DFT results

Within r2SCAN+rVV10, elpasolite K2NaScF6 is found to have a theoretical density of 2.93 g cm⁻³, a formation energy ΔEcp relative to the most competing phases of -31 meV atom⁻¹ and an E_coh of 4.86 eV atom⁻¹. Within r2SCAN with independent particles and HSE06's gap, NH4In2I3 (P3m1) (gap: HSE06, wavelength: 1064, thickness: 500) is found to have a polarization anisotropy of the absorption onset of 0.10 eV, a linear absorption coefficient at a wavelength of 1064 nm of 0.00 per μm, a theoretical maximum solar cell efficiency for a film 500 nm thick of 8.1 % and an independent-particle electronic dielectric constant of 5.90. Within DFT (r2SCAN), LiPd2Cd (P4/mmm) is found to have a mean atomic volume of 15.5 Å3/atom. Within DFT (r2SCAN), Ti4OS7 (P2_1/m) is found to have an E_f of -1.70 eV atom⁻¹. Within r2SCAN+rVV10, KGeH3 (P2_1/m) is found to have a net spin moment of 0.00 Bohr magnetons per atom. Within DFT (r2SCAN), Li4SiO4 (P4_2/m) is found to have an ε(0) of 7.1. Within DD-r2SCANH with spin-orbit coupling, BiMgSe2I (C2/m) is found to have a DD-r²SCANH Eg(min. direct) − Eg(fundamental) of 0.00 eV. Within r2SCAN+rVV10, CsBOS (R3m) is found to have a theoretical density of 3.12 g cm⁻³, a formation energy ΔEcp relative to the most competing phases of 62 meV atom⁻¹ and an E_coh of 5.03 eV atom⁻¹. Within DFT (r2SCAN), LiZn2Al (P-3m1) is found to have a net spin moment of 0.00 Bohr magnetons per atom. Within DFT (r2SCAN), Li7Cu2Au2Si4 (P-42m) is found to have a net spin moment of 0.00 Bohr magnetons per atom. Cu2Al (I4/mmm) was studied in r2SCAN, from the optical spectrum, where its plasma frequency of the conduction electrons equals 7.78 eV. Within DFT (r2SCAN), SrGeTeS (P2_1/m) is found to have a net spin moment of 0.00 Bohr magnetons per atom. Within r2SCAN+rVV10, TlNbOI4 (C2) is found to have an ε(0) of 17.7. Within anisotropic Eliashberg theory in PBEsol, HfBe2 (P6_3/mmc) is found to have a Tc (aniso. Eliashberg) of 0.0 K. Within r2SCAN+rVV10, Cs6Ca5In4Cl20 (P1) is found to have a net spin moment of 0.00 Bohr magnetons per atom. Within DFT (r2SCAN), YP2O6F (I2_12_12_1) is found to have an ε∞ of 2.54, a lowest zone-centre optical mode frequency of 36 cm⁻¹ and an ω_max(Γ) with LO–TO splitting of 1365 cm⁻¹. CsBeI3 (Immm) (start: r²SCAN) was studied in G0W0@r2SCAN, where its min. Eg^dir (G0W0, r2SCAN start) equals 6.37 eV and its energy difference between the lowest direct and fundamental quasiparticle gaps (G₀W₀, r²SCAN starting point) equals 0.00 eV. Within DFT (r2SCAN), AcAgBi2 (P4/nmm) is found to have a theoretical density of 10.21 g cm⁻³, a formation energy ΔEcp relative to the most competing phases of -17 meV atom⁻¹, an E_coh of 3.41 eV atom⁻¹ and a N(EF) of 0.28 per eV per atom. Within DFT (r2SCAN), CrFeP4 (P2/m) is found to have a theoretical density of 4.68 g cm⁻³ and an E_coh of 4.00 eV atom⁻¹. Within hybrid DFT (HSE06), defect chalcopyrite MnGa2Se4 is found to have a calculated minimum direct band gap of 2.76 eV. Experimentally, it has a band gap of 2.67 eV (defective chalcopyrite, single crystal, 0 K, temperature-dependent optical absorption). Pd2CdTe (I4/mmm) was studied in DFT (r2SCAN), where its mean atomic volume equals 18.5 Å3/atom. cubic spinel Zn2GeO4 was studied in DFT (r2SCAN), where its CBM effective mass equals 0.26 m_0. Within DFT (r2SCAN), YMgHgCd (F-43m) is found to have a calculated E_gap of 0.00 eV. LiSrLaSe3 (Imm2) was studied in r2SCAN+rVV10, where its mean atomic volume equals 27.9 Å3/atom.